{"compound": "tetragonal ScAlGa", "space_group": "I4/mmm, no. 139", "method": "r2SCAN", "phonon-limited resistivity at 300 K [μΩ cm]": 19}
{"compound": "monoclinic Zr2RuGe", "space_group": "P2_1/m, no. 11", "system": "lattice fixed to that of Zr2CoGe", "method": "r2SCAN", "remark": "without LO-TO splitting", "highest zone-center phonon frequency [cm-1]": 258}
{"compound": "orthorhombic Ta2NbB4", "space_group": "Immm, no. 71", "method": "HSE06", "density of states within about 0.2 eV of the Fermi level [states/eV per atom]": 0.233}
{"compound": "tetragonal Ba4AsTe2I", "space_group": "I4/mmm, no. 139", "system": "lattice fixed to that of Ba4SbTe2I", "method": "r2SCAN", "remark": "doubtful", "mean electronic relative permittivity": 5.577, "long-wavelength refractive index (mean over directions)": 2.361}
{"compound": "tetragonal LiAuF4", "space_group": "I4/mcm, no. 140", "method": "r2SCAN", "remark": "doubtful", "mean electron effective mass [m_e]": 1.73}
{"compound": "orthorhombic VRh2Cu", "space_group": "Ama2, no. 40", "method": "r2SCAN", "volume [Å³/atom]": 13}
{"compound": "monoclinic MgVO2", "space_group": "C2/m, no. 12", "system": "+2% strain applied along the [100] axis", "method": "PBEsol+U", "net magnetic moment [μB/atom]": 0.0}
{"compound": "orthorhombic ScPb", "space_group": "Cmcm, no. 63", "method": "LDA", "lowest optical phonon at the zone centre (negative if imaginary) [cm⁻¹]": 43.00}
{"compound": "hexagonal Ti5C2N3", "space_group": "P-6m2, no. 187", "method": "HSE06", "theoretical band gap [eV]": 0.0}
{"compound": "rock-salt SrO", "space_group": "Fm-3m, no. 225", "method": "AM05", "mean electronic relative permittivity": 3.842, "long-wavelength refractive index (mean over directions)": 1.960, "birefringence (extraordinary less ordinary index)": 0.000, "experimental value": "electronic permittivity 3.31 (NaCl type), refractive index 1.8695 (at 600 nm)"}
{"compound": "tetragonal Hf4AuGa", "space_group": "I422, no. 97", "method": "AM05", "formation energy [eV/atom]": -0.4}
{"compound": "monoclinic La2HfZrO7", "space_group": "Cm, no. 8", "method": "r2SCAN+D3(BJ)-ATM", "formation energy [eV/atom]": -3.7}
{"compound": "tetragonal WMoPt4", "space_group": "P4/mmm, no. 123", "system": "+1.6% strain applied along the [001] axis", "method": "r2SCAN", "volume [Å³/atom]": 15}
{"compound": "tetragonal NaMgAsO4", "space_group": "I-4, no. 82", "system": "at 20 gigapascals", "method": "LDA", "theoretical smallest direct gap [eV]": 3.849}
{"compound": "monoclinic Te2As2Se", "space_group": "C2/m, no. 12", "method": "r2SCAN+D3(BJ)", "lattice constant a [Å]": 6.840, "lattice constant b [Å]": 3.946, "lattice constant c [Å]": 10.08, "density [g/cm³]": 6.065, "mean distance to the nearest neighbour [Å]": 2.797, "mean distance from As to its 6 nearest neighbours [Å]": 2.808}
{"compound": "orthorhombic Rb2ZnO2", "space_group": "Ibam, no. 72", "method": "r2SCAN+D3(BJ)", "volume [Å³/atom]": 18, "experimental value": "Rb2ZnO2 (P21/c): volume 21.15 Å³/atom (diffraction)"}
{"compound": "3R-NbSe2", "system": "biaxially strained by +1% in the (0001) plane, cell otherwise fixed", "method": "LDA", "density of states within about 0.2 eV of the Fermi level [states/eV per atom]": 0.906, "mean Fermi velocity [10⁵ m/s]": 2.621, "energy relative to the unstrained cell [meV/atom]": 2.388, "mean in-plane stress, positive in tension [GPa]": 1.925}
{"compound": "tetragonal Ba3Hf2O7", "space_group": "I4/mmm, no. 139", "method": "HSE06", "lattice constant a [Å]": 4.173, "lattice constant c [Å]": 21.76, "density [g/cm³]": 7.719, "mean distance to the nearest neighbour [Å]": 2.250}
{"compound": "monoclinic Ni3Sn4", "space_group": "C2/m, no. 12", "system": "at 5 gigapascals", "method": "PET-OMat-S (machine-learned potential)", "lowest optical phonon at the zone centre (negative if imaginary) [cm⁻¹]": 97.36}
{"compound": "monoclinic La4N2S3", "space_group": "C2/c, no. 15", "system": "-3% strain applied along the [010] axis", "method": "PBEsol", "volume [Å³/atom]": 23}
{"compound": "Sn2GeSeS2", "space_group": "Cm", "method": "PET-MAD-S 1.6 (machine-learned potential)", "remark": "doubtful: it relaxed to a cell whose proportions differ from the given one's by over 8%", "formation energy [eV/atom]": -0.3}
{"compound": "monoclinic Cs2LaBiSe4", "space_group": "P2/m, no. 10", "method": "r2SCAN", "hole mass (harmonic mean over directions) [m_e]": 0.580}
{"compound": "InVO4-V", "method": "PET-OMAD-S (machine-learned potential)", "volume [Å³/atom]": 11, "experimental value": "InVO4 (Cmcm): volume 13.53 Å³/atom (diffraction)"}
{"compound": "Cu2ZnSnS4", "space_group": "I-42m", "system": "+2.25% uniaxial strain along [100]", "method": "r2SCAN", "remark": "without LO-TO splitting", "highest zone-center phonon frequency [cm-1]": 346, "experimental value": "unstrained Cu2ZnSnS4 (I-4): highest zone-centre phonon 352 cm⁻¹ (single crystal, polarised Raman scattering)"}
{"compound": "orthorhombic ZrV2C2", "space_group": "Immm, no. 71", "method": "SevenNet-l3i5 (machine-learned potential)", "volume [Å³/atom]": 12}
{"compound": "B20 RuSi", "system": "+1.5% strain applied along the [001] axis", "method": "HISS", "theoretical band gap [eV]": 0.9, "experimental value": "unstrained RuSi (P213): band gap 0.26 eV (electrical transport)"}
{"compound": "triclinic NiO2F2", "space_group": "P-1, no. 2", "system": "-1.2% strain applied along the [010] axis", "method": "rVV10", "energy relative to the unstrained cell [meV/atom]": 0.370, "uniaxial stress, positive in tension [GPa]": -0.865}
{"compound": "cubic ScTiFe4", "space_group": "F-43m, no. 216", "method": "AM05", "remark": "doubtful: it includes the strain energy of another functional's geometry", "formation energy [eV/atom]": -0.3}
{"compound": "Sc2TiPd3", "space_group": "P2/m", "method": "HSE06", "volume [Å³/atom]": 17}
{"compound": "orthorhombic WRuPtPd", "space_group": "Pmmm, no. 47", "method": "PET-MAD-S 1.6 (machine-learned potential)", "formation energy [eV/atom]": 0.0}
{"compound": "orthorhombic Fe3CoNi2", "space_group": "Pmmm, no. 47", "method": "MEAM (force field)", "bulk modulus [GPa]": 193}
{"compound": "orthorhombic BaMgSe2", "space_group": "Cmcm, no. 63", "system": "lattice fixed to that of BaMgS2", "method": "GW (G0W0 from PBEsol)", "theoretical smallest direct gap [eV]": 2.876}